Calculated properties

Calculations on La2 Mg1 O6 Sn1 in R-3 with PET-OMat-S (machine-learned potential) yield a cell volume per atom of 13.3 Å3/atom. With HSE06 hybrid DFT, we obtain for AgGaS2 in R-3m a cell volume per atom of 20.6 Å3/atom. Experimentally, AgGaS2 (I-42d) has a volume of 21.15 Å³/atom (diffraction). Calculations on Ge1 Pb4 S1 Te4 in I4mm with r2SCAN meta-GGA yield a cell volume per atom of 32.9 Å3/atom. With r²SCAN+D3(BJ), we obtain for Fe1 Ga1 I6 in Cm a cell volume per atom of 43.5 Å3/atom. With r2SCAN meta-GGA, we obtain for Pd8 Ta1 in I4/mmm a cell volume per atom of 15.0 Å3/atom. Calculations on In1 Li1 Pd1 Zr1 in P4/nmm with DFT (PBEsol) yield a cell volume per atom of 18.0 Å3/atom. Calculations on FeInO4 in I41md with r2SCAN meta-GGA yield a cell volume per atom of 11.0 Å3/atom. Calculations on hexagonal ε-NbN with DFT (PBEsol) yield a cell volume per atom of 10.6 Å3/atom. In experiments on NbN (Fm-3m), the volume is 10.47 Å³/atom (diffraction). With DFT (PBEsol), we obtain for Ba1 Ga2 Mg1 Zn1 in F222 a cell volume per atom of 23.0 Å3/atom. Calculations on Ta1 Ti2 in Cmmm with r2SCAN meta-GGA yield a cell volume per atom of 17.4 Å3/atom. Calculations on C4 Cu2 K1 Rb1 in P-4m2 (under 4 GPa) with rSCAN yield a cell volume per atom of 19.6 Å3/atom. With DFT (PBEsol), we obtain for Al5 As1 Ga3 P7 in R3m (+1.5% equibiaxial strain in (0001)) a cell volume per atom of 21.1 Å3/atom. With N12, we obtain for Al7PSb6 in I-4m2 (+1.5% uniaxial strain along [100]) a cell volume per atom of 27.4 Å3/atom. With DFT (PBEsol), we obtain for As1 H4 Tl1 in C2 a cell volume per atom of 14.9 Å3/atom. Calculations on F2 Se1 Th1 in Pmmn with DFT (PBEsol) yield a cell volume per atom of 16.9 Å3/atom. Calculations on γ-GaSe in R3m (under uniaxial strain of +0.8% in the [1-100] direction) with rev-vdW-DF2 yield a cell volume per atom of 25.0 Å3/atom. Experiment gives unstrained GaSe (P63/mmc) a volume of 24.24 Å³/atom (diffraction).